First-principles data

1T-WS₂ by rVV10 -> atomic volume 18.6 Å^3/atom; vs measured: WS2 (R3m): volume 17.74 Å³/atom (diffraction)
Mn2As [P4/nmm] by PET-OMat-S (machine-learned potential) -> atomic volume 13.9 Å^3/atom; vs measured: volume 14.86 Å³/atom (diffraction)
NbRuSi [P-6m2], +2% (10-10) biaxial strain by r²SCAN+rVV10 -> atomic volume 15.0 Å^3/atom
Be2C3 [Pnnm], +3.6% uniaxial strain along [010], other dimensions held by HSE06 -> computed band gap 1.65 eV
Ga₃N₂As [I-4m2] by r2SCAN -> atomic volume 14.6 Å^3/atom
Ba₃Hf₂SnO₉ [P-3m1] by HSE06 (remark: doubtful: it includes the strain energy of another functional's geometry) -> ΔHf -3.15 eV per atom
Ag₂CuAl₉ [P-3m1] by r2SCAN -> phonon-limited in-plane resistivity ρab at 300 K 7.479 micro-ohm cm, ρph(300 K) along c 7.850 micro-ohm cm, λ 0.569, electronic mean free path at T = 300 K 9.671 nm
TaTiN [P4/nmm] by r²SCAN-L -> electronic DOS in a window of about ±0.2 eV centered on the Fermi energy 0.832 states/eV per atom
TlAsF6 [R-3] by PBEsol (remark: doubtful: two programs disagree under PBEsol) -> atomic volume 15.7 Å^3/atom
NiCo₂SiGe [P-6m2], external pressure of 3 GPa by PBEsol -> electronic DOS in a window of about ±0.2 eV centered on the Fermi energy 0.880 states/eV per atom, isotropically averaged Drude plasma energy 4.123 eV, basal-plane Drude plasma energy ħω_p 4.520 eV, unscreened plasma frequency along c 3.182 eV, directionally averaged resistivity–mean free path product 10.89 10⁻¹⁶ Ω m², ρλ perpendicular to the c-axis 9.454 10⁻¹⁶ Ω m²
NaBrCl₂ [R-3m] by LDA (remark: without LO-TO splitting) -> highest phonon wavenumber at q = 0 (without LO–TO splitting) 282 cm⁻¹
BaMnP [P4/nmm] by LDA -> net spin moment 0.46 Bohr magnetons per atom